Calculated properties

Formula & Space group & Theory & Remark & Result & observed \\
\hline
RbTbCdTe3 & Cmcm & HSE06 & 4f levels left out & computed band gap 2.2 eV & - \\
Cs3NaPb8O18 & R-3m & r²SCAN+rVV10 & - & shear modulus G 17.3 GPa; Young modulus 45.7 GPa & - \\
Mn2RhGeO6 & R3 & r²SCAN+U & - & atomic volume 11 Å^3/atom & - \\
Zr2V3Al & P63/mmc & r2SCAN & - & maximum local magnetic moment 1.42 Bohr magnetons; saturation magnetization 0.11 T; magnitude of the spin polarisation P at the Fermi energy 12 %; energy change from FM to the most stable non-FM ordering -3.3 meV per magnetic atom & - \\
Ag3Co2F7 & P1 & r²SCAN+U & - & maximum local magnetic moment 2.62 Bohr magnetons; saturation magnetization 0.00 T; energy change from FM to the most stable non-FM ordering -4 meV per magnetic atom & - \\
Gd2NiCu & Amm2 & r2SCAN & - & shear modulus G 20 GPa; Young modulus 55 GPa & - \\
KNi4Se2 & Cmmm & r²SCAN+rVV10 & the magnetic order is undecided & maximum local magnetic moment 0.83 Bohr magnetons; saturation magnetization 0.27 T; magnitude of the spin polarisation P at the Fermi energy 21 %; energy change from FM to the most stable non-FM ordering 0.0 meV per magnetic atom & - \\
terlinguaite (Hg2OCl) & - & PBE & - & atomic volume 22 Å^3/atom & volume 20.13 Å³/atom (diffraction) \\